Computed values

Task: estimate the r2SCAN+rVV10 result for the sodium vanadium manganese hydride Na<sub>2</sub>VMnH<sub>6</sub> in #128.
Answer: atomic volume 10 Å³ per atom

Task: estimate the r2SCAN result for K<sub>2</sub>Na<sub>2</sub>VMo<sub>3</sub>O<sub>12</sub> in #69.
Answer: atomic volume 12 Å³ per atom

Q: What does r2SCAN give for Mg<sub>2</sub>Al<sub>4</sub>ZrSiN<sub>8</sub> in #6?
A: The atomic volume is 11 Å³ per atom.

Task: estimate the r2SCAN+rVV10 result for alpha-PbO2-type SnO2 in Pbcn.
Answer: atomic volume 12 Å³ per atom
When SnO2 (P42/mnm) is measured, the volume is 11.91 Å³/atom (diffraction).

Task: estimate the r2SCAN+U result for Sr2LaFe3O9 in P-3c1.
Answer: atomic volume 12 Å³ per atom

Task: estimate the r2SCAN result for intermetallic Ir<sub>5</sub>Bi in #2.
Answer: atomic volume 18 Å³ per atom

Q: What does HSE06 give for Na<sub>3</sub>Si<sub>3</sub>N<sub>5</sub> in #2?
A: The atomic volume is 12 Å³ per atom.

Task: estimate the PBEsol result for the titanium manganese nitride Ti<sub>4</sub>Mn<sub>4</sub>N in #166.
Answer: atomic volume 12 Å³ per atom

Q: What does r2SCAN give for intermetallic Ba<sub>4</sub>CuInBi<sub>4</sub> in #2?
A: The atomic volume is 39 Å³ per atom.

Task: estimate the r2SCAN result for TiTa2V2C4As in P63/mmc.
Answer: atomic volume 11 Å³ per atom

Q: What does r2SCAN+rVV10 give for YMg<sub>3</sub>AsP<sub>2</sub> in #62?
A: The atomic volume is 23 Å³ per atom.

Q: What does r2SCAN give for CuO in P42/mmc?
A: The atomic volume is 11 Å³ per atom.
In the lab, CuO (C2/c) shows a volume of 9.85 Å³/atom (diffraction).

Q: What does r2SCAN+U give for the strontium chromium fluoride Sr<sub>3</sub>CrF<sub>8</sub> in #47?
A: The atomic volume is 15 Å³ per atom.

Q: What does HSE06 give for LaMnF6 in P-1?
A: The atomic volume is 14 Å³ per atom.

Task: estimate the r2SCAN result for the chromium niobium oxide Cr<sub>2</sub>Nb<sub>13</sub>O<sub>15</sub> in #12.
Answer: atomic volume 12 Å³ per atom

Task: estimate the r2SCAN result for the cobalt platinum boride Co<sub>2</sub>PtB in #63.
Answer: atomic volume 11 Å³ per atom